Simulation summary

cubic perovskite cesium calcium hydride / DFT (r2SCAN) / a 4.608 angstrom [experimental value: a = 4.617 Å (powder diffraction)]
Al6Ge5 [R-3c], Zn substituting for Al, 1 in 24 / DFT (r2SCAN) / a 11.45 angstrom / lattice parameter c 11.69 angstrom / average distance from the dopant site to its 5 nearest neighbors 2.599 angstrom / per-atom volume change ΔV/V0 -0.208 %
SrAl₃Si (strontium aluminum silicide) [I4mm], Sb-on-Si substitution (Sb_Si), substitution level 1/5 / DFT (r2SCAN) / a 4.519 angstrom / lattice parameter c 10.73 angstrom / average distance from the dopant site to its 5 nearest neighbors 2.850 angstrom / per-atom volume change ΔV/V0 3.419 %
Lu₂CAt₂ [P3̄m1] / HSE06+D3 / a 3.820 angstrom / lattice parameter c 10.75 angstrom / calculated density 9.557 g/cm³ / average nearest-neighbor distance 2.774 angstrom / mean interlayer d-spacing 10.75 angstrom